HSE06 gives orthorhombic RuGa2 (space group #70) ((001) biaxial strain, ε = +0.75%) a calculated direct band gap of 1.558 eV.

DD-r2SCANH gives orthorhombic strontium carbonate (space group #40) a calculated direct band gap of 8.820 eV.

PBEsol predicts that CaRuO4 (space group I41/a) (+1% biaxial strain in the (001) plane, other dimensions held) (remark: doubtful: the gap is so narrow that the bands may be crossed or inverted) has a calculated direct band gap of 0.273 eV.

GW (G₀W₀@HSE06) gives rhombohedral Te2As2S (space group #166) (at a pressure of 4 GPa) a calculated direct band gap of 0.628 eV.

rev-vdW-DF2 gives PbTe2 (space group Pa-3) a calculated direct band gap of 0.517 eV.

r2SCANh gives 3R-copper gallium oxide (at a pressure of 7.5 GPa) a calculated direct band gap of 3.529 eV. As measured, CuGaO2 (Pna21) has an optical gap of 1.47 eV (at an unstated temperature, by diffuse reflectance, on a powder).

PBEsol predicts that trigonal NaLiZnSe2 (space group #156) has a calculated direct band gap of 1.105 eV.

HISS gives orthorhombic SrSn4Se2S3 (space group #71) a calculated direct band gap of 0.668 eV.